DFT results

Zr2InAl [Cmmm]; PBEsol+SOC (remark: doubtful: it includes the strain energy of another functional's geometry); E_f -0.4 eV/atom
HfPtCu4 [F-43m]; r²SCAN; electron-phonon coupling constant λ 0.122; electron MFP at 300 K 17.13 nm
niggliite (PtSn); HSE06; V/N 20 Å³/atom [measured: volume 19.81 Å³/atom (diffraction)]
Al2N4ScY [P2/m], +2.4% biaxial strain in the (001) plane; PET-MAD-S 1.6 (machine-learned potential); strain energy per atom 18.91 meV/atom; mean in-plane normal stress in the tension-positive convention 11.39 GPa
TaW5 [Cmmm]; r²SCAN; a-axis length 4.504 Å; b-axis lattice constant 9.573 Å; length of lattice vector c 4.504 Å; density ρ 18.81 g/cm³; average distance from each atom to its closest neighbor 2.749 Å; shortest Ta–neighbor distance in the first coordination shell 2.767 Å
K2LiSb [R3m]; PET-MAD-S 1.6 (machine-learned potential); B0 14 GPa
scheelite-type lutetium vanadate [I41/a], +2.4% biaxial strain in the (110) plane, other dimensions held; HSE06; theoretical energy band gap 4.1 eV [measured: unstrained LuVO4 (I41/amd): band gap 3.87 eV (luminescence excitation spectra)]
MoGaB4 [P6/mmm]; PBEsol; electronic density of states near the Fermi level (within about 0.2 eV) 0.371 states/eV per atom; Drude plasma energy ħω_p averaged over directions 5.836 eV; Drude ħω_p (ab-plane component) 5.907 eV; c-axis Drude plasma frequency 5.691 eV; product of resistivity and electron mean free path, averaged over directions 8.987 10⁻¹⁶ Ω m²; ab-plane ρ × λ 8.815 10⁻¹⁶ Ω m²